{"compound": "KTl2NbSe4", "space_group": "No. 121", "method": "rMGGAC", "remark": "doubtful", "m_e* [m₀]": 1.10}
{"compound": "CsRbCa2P2", "space_group": "No. 99", "method": "LDA", "m_e* [m₀]": 0.27}
{"compound": "Pd2Ag2Al", "space_group": "No. 139", "system": "under +4.5% shear between [100] and [001]", "method": "EAM (force field)", "min. optical phonon freq. at Γ (imag. as negative) [cm^-1]": 58.57}
{"compound": "ZnAs (zinc monoarsenide)", "space_group": "No. 61", "system": "external pressure of 8 GPa", "method": "r²SCAN", "remark": "without LO-TO splitting", "highest phonon wavenumber at q = 0 (without LO–TO splitting) [cm^-1]": 279}
{"compound": "SrMg2PtGe", "space_group": "I4mm", "method": "r²SCAN", "V/N [Å³ per atom]": 22}
{"compound": "2H-aluminum phosphide", "system": "external pressure of 1 GPa", "experimental value": "AlP (F-43m) at ambient pressure: band gap 2.45 eV (300 K, indirect)", "method": "PBEsol+D3", "computed energy band gap [eV]": 1.8}
{"compound": "ordered Ba0.5Ca0.5S", "space_group": "No. 166", "system": "-0.8% equibiaxial strain in (0001)", "method": "HSE06", "min. optical phonon freq. at Γ (imag. as negative) [cm^-1]": 106.1}
{"compound": "TaMo3Ru4Au4", "space_group": "No. 44", "method": "MACE-MPA-0 (machine-learned potential)", "remark": "doubtful: the cell and its end members may not have kept one structure", "excess enthalpy over a mechanical mixture of I4mm TaRuAu and I4mm MoRuAu [meV/atom]": 8.397}
{"compound": "CaGe2P2", "space_group": "No. 12", "method": "LDA", "computed energy band gap [eV]": 0.0}
{"compound": "H5NI2", "space_group": "Imm2", "method": "DD-PBE0", "computed lowest direct bandgap [eV]": 5.891}
{"compound": "B1 zinc oxide", "system": "+0.75% uniaxial strain parallel to [001]", "experimental value": "unstrained ZnO (P63mc): volume 11.80 Å³/atom (diffraction)", "method": "PBEsol", "V/N [Å³ per atom]": 10}
{"compound": "ScCu4Cd", "space_group": "No. 216", "system": "-2.4% equibiaxial strain in (110)", "method": "r²SCAN", "computed energy band gap [eV]": 0.0}